[PET-OMat-S (machine-learned potential)] PrAlO2S in P4/mmm: lowest zone-center optical phonon frequency (negative if imaginary) = -204.4 cm⁻¹
[PBEsol] SiGe in Ama2, +1.6% uniaxial strain along [100]: energy difference ΔE with respect to the unstrained lattice = 2.372 meV per atom, σ (uniaxial, tension positive) = 2.195 GPa
[PET-OMat-S (machine-learned potential)] HfNb7C2N6 in Pmm2, ε_biax = -1.2% in the (100) plane: cell volume per atom = 11.0 Å³/atom
[PET-OMat-S (machine-learned potential)] Cd3MgCo2O6 in P31m (remark: not the ground state): cell volume per atom = 14.6 Å³/atom
[PBE] Co2ZrSi2 in I4/mmm, -2% biaxial strain in the (110) plane: mean density of states in a window of roughly ±0.2 eV centred on EF = 0.541 states/eV per atom, energy difference ΔE with respect to the unstrained lattice = 14.16 meV per atom, average in-plane stress (σxx + σyy)/2 (tensile > 0) = -8.531 GPa
[rev-vdW-DF2] TiMoSeTe3 in P3m1, -4.5% uniaxial strain along [11-20], other dimensions held: mean nearest-neighbour distance = 2.669 Å, shortest Se–X distance (X in the first shell) = 2.550 Å, maximum distance from Se to its first-shell neighbors = 2.580 Å
[PBE] Ga4PAs2Sb in Pmm2 (remark: doubtful): Debye temperature from elastic constants = 314.2 K
[PET-OMat-S (machine-learned potential)] Ti5SnN6 in C2/m: cell volume per atom = 10.2 Å³/atom
[TASK] 4H-SiC in P63mc: hole effective mass (harmonic mean over directions) = 0.652 m0; vs measured: hole mass = 1 m_e (4H, density-of-states)
[PBEsol] Zn5S4Se in I-4m2, ε_biax = +2.4% in the (001) plane: cell volume per atom = 20.2 Å³/atom
[PBEsol] SrHfS3 in P4mm: density ρ = 4.960 g/cm3, mean nearest-neighbour distance = 2.563 Å, cell length a = 4.920 Å, cell parameter along the c axis = 5.010 Å, average distance from the S site to its 2 nearest neighbors = 2.484 Å
[BLYP] In2GaP2As in P3m1: cell volume per atom = 27.4 Å³/atom
[r²SCAN] SnSi7 in Amm2: maximum distance from Sn to its first-shell neighbors = 2.534 Å
[LDA] CuAu-I ordered InGaAs2 in P-4m2: compression modulus = 66 GPa
[r²SCAN] rock-salt MgSe in Fm-3m: GH = 46.93 GPa, VRH Young's modulus = 114.2 GPa, elastic stiffness coefficient c11 = 126.0 GPa, elastic stiffness coefficient c12 = 37.66 GPa, elastic stiffness coefficient c44 = 48.86 GPa
[MACE-MPA-0 (machine-learned potential)] CdZn4S4Se in R3m: E_form = -0.74 eV per atom
[PBE] Au2PbP2 in Cmcm: cell volume per atom = 21.7 Å³/atom; vs measured: volume = 20.64 Å³/atom (diffraction)
[RPBE+D3] K4Cl3Br in R-3m: conduction-band effective mass = 0.44 m0
[AM05] NaBeAs in F-43m (remark: doubtful; without LO-TO splitting): highest-frequency Γ mode without LO–TO splitting = 510 cm⁻¹
[PBEsol] MoZrS4 in Cmmm, at 2 GPa: cell volume per atom = 19.9 Å³/atom
[PBEsol] MoO2Br2, 2D slab, +0.5% in-plane biaxial strain: electron affinity (EA) = 5.54 eV
[MACE-MPA-0 (machine-learned potential)] Y2InGa5 in I4/mmm: GH = 37.51 GPa, VRH Young's modulus = 93.75 GPa, elastic stiffness coefficient c11 = 114.4 GPa, elastic stiffness coefficient c12 = 26.49 GPa, elastic stiffness coefficient c13 = 43.65 GPa, elastic stiffness coefficient c33 = 106.0 GPa
[PBEsol] Na2PbGeS4 in C2/m: cell volume per atom = 21.6 Å³/atom
[PBE] RuCuAl2 in Cmme: cell volume per atom = 13.5 Å³/atom
[LDA] Ga3Te2Se, 2D slab, +4.5% in-plane biaxial strain (remark: doubtful): VBM depth below vacuum = 5.37 eV
[PBEsol] tetragonal WSi2, uniaxial strain ∥ [110]: -1.2% (remark: without LO-TO splitting): highest-frequency Γ mode without LO–TO splitting = 447 cm⁻¹; vs measured: WSi2 (I4/mmm): highest zone-centre phonon = 450 cm⁻¹ (film, Raman scattering)
[PBEsol] KNbS3 in R3m: E_form = -1.02 eV per atom
[PBEsol] LaGa2 in P6/mmm, +1.5% biaxial strain in the (0001) plane, other dimensions held (remark: without LO-TO splitting): highest-frequency Γ mode without LO–TO splitting = 234 cm⁻¹
[PBE] Mn2AlB2 MAB phase, +1% [100] uniaxial strain, lateral dimensions fixed: mean nearest-neighbour distance = 2.015 Å, shortest Al–X distance (X in the first shell) = 2.285 Å, maximum distance from Al to its first-shell neighbors = 2.285 Å
[MACE-MPA-0 (machine-learned potential)] NbZrSi2O8 in I-4m2: GH = 86.41 GPa, VRH Young's modulus = 226.2 GPa, elastic stiffness coefficient c11 = 335.8 GPa, elastic stiffness coefficient c12 = 73.57 GPa, elastic stiffness coefficient c13 = 139.1 GPa, elastic stiffness coefficient c33 = 436.1 GPa
[mBJ] LaLuO3 in R-3c: hole effective mass (harmonic mean over directions) = 1.354 m0
[PBEsol+D3(BJ)] Ba2ZnBi2 in Ibam, +3% biaxial (010) strain at constant perpendicular cell length (remark: doubtful: the gap is so narrow that the bands may be crossed or inverted): calculated band gap = 0.07 eV